Simulation summary

## Ag3VS3Te (space group R3m)
DFT-r2SCAN results
volume: 28 Å³/atom

## Mo6AlSi (space group P4/mmm)
r2SCAN-L results
volume: 15 Å³/atom

## BaSrPbF6 (space group Imm2), -2% uniaxial strain parallel to [100]
PET-OMat-S (machine-learned potential) results
volume: 18 Å³/atom

## AgBiTe2 (space group R3m)
DFT-PBEsol results
volume: 36 Å³/atom
measured: AgBiTe2 (P-3m1): volume 29.89 Å³/atom (diffraction)

## LaZn2In (space group Pmma)
DFT-r2SCAN results
volume: 22 Å³/atom

## BaCuAs (space group I41md)
DFT-PBEsol results
volume: 24 Å³/atom

## SrLaCu2Al12 (space group I4/mmm)
DFT-PBEsol results
volume: 19 Å³/atom

## NbRhAuZn (space group I-4m2)
DFT-PBEsol results
volume: 15 Å³/atom

## Rh6PdCu (space group C2/m)
DFT-r2SCAN results
volume: 14 Å³/atom

## Kr (space group Fm-3m), under an applied pressure of 4 GPa
DFT (LDA) results
volume: 29 Å³/atom

## AgCd2GaO4 (space group Aem2)
MACE-MPA-0 (machine-learned potential) results
volume: 16 Å³/atom

## TaW5 (space group C2/m)
DFT-r2SCAN results
volume: 16 Å³/atom